Calculated properties

According to DFT-HSE06, ordered MgAs₀.₅P₃.₅ (P1, #1) (ε_[001] = -3%, uniaxial) has a volume of 19.7 Å^3/atom.

At the PET-MAD-S 1.6 (machine-learned potential) level, CuAg₃Cd₂Ge₂S₂Te₆ (P1, #1) (at 4 GPa) shows a volume of 26.3 Å^3/atom.

According to DFT-PBEsol, ScAg₂SbS₄ (P2/m, #10) has a volume of 19.4 Å^3/atom.

At the DFT-r2SCAN level, 4H-SiC (P63mc) shows a volume of 10.3 Å^3/atom. In the lab, SiC (R3m) shows a volume of 10.35 Å³/atom (diffraction).

At the N12 level, IrGa₄Al (I4/mcm, #140) shows a volume of 16.1 Å^3/atom.

At the r2SCAN+D3(BJ) level, In₂Ga₄Te₅Se (Cm, #8) (+3% equibiaxial strain in (010)) shows a volume of 32.9 Å^3/atom.

According to SevenNet-0 (machine-learned potential), CaCoNiSi₂ (Imma, #74) has a volume of 15.2 Å^3/atom.

According to DFT-PBEsol, V₂Cr₂C₃ (C2/m, #12) has a volume of 9.6 Å^3/atom.

According to r2SCAN-L, CoRu (R-3m) (at 9 GPa) has a volume of 11.8 Å^3/atom.

According to SOGGA11, ordered Zr₁.₅Ti₀.₅CGe (P3m1, #156) has a volume of 16.1 Å^3/atom.

According to DFT (LDA), CaMg₂Ge₂ (I4/mmm, #139) has a volume of 21.1 Å^3/atom.

According to r2SCAN+D3(BJ), α-nitrogen (N) (remark: doubtful: two programs disagree under rev-vdW-DF2) has a volume of 19.7 Å^3/atom.